D022 NbAl₃ by HSE06+D3 -> lattice constant a 3.771 Å, lattice constant c 8.444 Å; vs observed: a = 3.848, c = 8.615 Å (tetragonal)
Li2B4O7 (space group I41cd) by RPBE (remark: it relaxed far from the starting structure) -> elastic constant C33 42.2 GPa, elastic constant C44 53.6 GPa, elastic constant C66 52.9 GPa; vs observed: C33 = 54.2 GPa (single crystal, 298 K), C44 = 57.4 GPa, C66 = 46.4 GPa (tetragonal)
La4FeSb2S10 (space group Pbcm) by B3LYP -> spin moment of Fe 3.33 μB
monoclinic Pb₂O₃ (space group P2₁/c, monoclinic) by DFT (PBE) -> volume 16 Å³/atom; vs observed: volume = 15.28 Å³/atom (diffraction)